{"formula": "CrBaF₆", "sg": "No. 166", "case": "under biaxial strain of +0.5% in the (0001) plane", "xc": "MACE-MPA-0 (machine-learned potential)", "volume [Å³ per atom]": 15.3, "experimental value": "unstrained CrBaF6 (R-3m): volume 13.83 Å³/atom (diffraction)"}
{"formula": "AuPt₃Ru₂V₂", "sg": "No. 69", "xc": "SevenNet-l3i5 (machine-learned potential)", "volume [Å³ per atom]": 14.8}
{"formula": "YMg₂Sr", "sg": "No. 225", "xc": "r²SCAN", "volume [Å³ per atom]": 31.8}
{"formula": "Tl₂VF₄", "sg": "No. 139", "case": "under biaxial strain of +2.4% in the (001) plane", "xc": "HISS", "volume [Å³ per atom]": 17.9}